First-principles data

At the MACE-MPA-0 (machine-learned potential) level, PtCuAl4 [P4/mmm] shows a volume of 17 Å³ per atom.
According to PBE+D3(BJ), In2GaAlSb4 [P-4m2] (+2% uniaxial strain along [001]) has a volume of 32 Å³ per atom.
In the lab, unstrained Cu2ZnSnS4 (I-4) shows a volume of 20.02 Å³/atom (293 K, diffraction). At the PBE level, Cu2ZnSnS4 [I-42m] (ε_[001] = -2%, uniaxial) shows a volume of 20 Å³ per atom.
At the PBEsol level, Ga3AlAs4 [Pmm2] (ε_[100] = +1%, uniaxial) shows a volume of 23 Å³ per atom.
According to PET-OMat-S (machine-learned potential), Co2CuAl [P4/mmm] has a volume of 11 Å³ per atom.
According to r2SCAN, NaCd2 [Fd-3m] has a volume of 24 Å³ per atom.
When TiCu (P4/mmm) is measured, the volume is 14.08 Å³/atom (diffraction). According to SCAN, TiCu [P-6m2] has a volume of 14 Å³ per atom.
According to SevenNet-0 (machine-learned potential), GaAlN2 [P3m1] (ε_[1-100] = +1.2%, uniaxial) has a volume of 11 Å³ per atom.
According to PET-MAD-S 1.6 (machine-learned potential), Ta2Nb4AsP5 [Cm] (ε_[001] = -1%, uniaxial) has a volume of 16 Å³ per atom.
According to PET-OMat-S (machine-learned potential), Ru2NiAl3 [Pmmm] has a volume of 13 Å³ per atom.
Measurements on unstrained PdSe2 (Pbca) find a volume of 21.20 Å³/atom (diffraction). At the MACE-MPA-0 (machine-learned potential) level, cubic PdSe2 ((111) in-plane biaxial strain of -1.5%) shows a volume of 20 Å³ per atom.
According to PBE, In2AlAs2Sb [Imm2] has a volume of 30 Å³ per atom.
According to CHGNet 0.3.0 (machine-learned potential), Sr3CoIrO6 [R-3c] has a volume of 14 Å³ per atom.
Experiment gives Na3PaF8 (I4/mmm) a volume of 13.79 Å³/atom (diffraction). According to PBEsol, Na3PaF8 [I4/mmm] has a volume of 13 Å³ per atom.
At the PET-OMat-S (machine-learned potential) level, MgZr3 [Pm-3m] shows a volume of 22 Å³ per atom.
At the PET-OMAD-S (machine-learned potential) level, CsRbGeBrI5 [Imm2] shows a volume of 38 Å³ per atom.